DFT results

HSE06@PBE predicts that Cd4Zn2S3Se3 (P3m1) has a calculated lowest direct band-gap energy E_dir of 1.411 eV. In experiments on Zn0.6Mg0.4O (alloy, wurtzite, P63mc), the optical gap is 4.35 eV (film, 298 K, direct-gap plot, excitonic edge, barrier layer, optical transmittance). DFT-PBE gives Zn₃Mg₂O₅ (I4̄m2) (P = 12 GPa) a calculated lowest direct band-gap energy E_dir of 1.761 eV. HSE06@PBE gives Bi₃SbSTe₅ (P1) a calculated lowest direct band-gap energy E_dir of 0.605 eV. rev-vdW-DF2 predicts that WMo3S2Te6 (Imm2) has a calculated lowest direct band-gap energy E_dir of 0.577 eV. DFT-r2SCAN predicts that Zn₅HgSe₆ (Pm) ((001) in-plane biaxial strain of +2%, no out-of-plane cell relaxation) has a calculated lowest direct band-gap energy E_dir of 1.034 eV. GW (G0W0 from PBE) predicts that BeLiAs (P4/nmm) (+2% [100] uniaxial strain, lateral dimensions fixed) has a calculated lowest direct band-gap energy E_dir of 1.830 eV. DFT-HSE06 predicts that TiHfO₄ (I4̄m2) (P = 12 GPa) has a calculated lowest direct band-gap energy E_dir of 4.140 eV. Experimentally, AlF3 (R-3c) has a band gap of 11.0 eV (approximate value). GW (G0W0 from PBE) gives rhombohedral AlF₃ a calculated lowest direct band-gap energy E_dir of 12.10 eV. HSE06@PBE predicts that Mg4ZnS5 (I4/m) has a calculated lowest direct band-gap energy E_dir of 3.138 eV. DFT-PBEsol predicts that delafossite CuInO2 (R-3m) has a calculated lowest direct band-gap energy E_dir of 0.691 eV. DFT-PBE gives RbFeTe2 (C2/c) (-1.5% biaxial strain in the (100) plane) a calculated lowest direct band-gap energy E_dir of 0.456 eV. revPBE gives C₃Si (P4̄m2) a calculated lowest direct band-gap energy E_dir of 1.766 eV. PBE0@PBE predicts that In₂Na₂S₃ (C2/m) ((010) in-plane biaxial strain of +1.6%, no out-of-plane cell relaxation) has a calculated lowest direct band-gap energy E_dir of 2.721 eV. DFT-PBEsol gives ZrSrO₃ (Pm3̄m) (lattice parameters set to SrRuO₃ values) a calculated lowest direct band-gap energy E_dir of 3.542 eV. In the lab, Mg0.25Zn0.75O (alloy, wurtzite, P63mc) shows a band gap of 3.8 eV (film, 300 K, optical absorption). PBEsol0 predicts that Zn₃MgO₄ (P3m1) (+4.5% [0001] uniaxial strain, lateral dimensions fixed) has a calculated lowest direct band-gap energy E_dir of 3.354 eV. HSE06@PBE gives MgZnSe2 (Cm) (+0.8% biaxial strain in the (100) plane) a calculated lowest direct band-gap energy E_dir of 2.872 eV.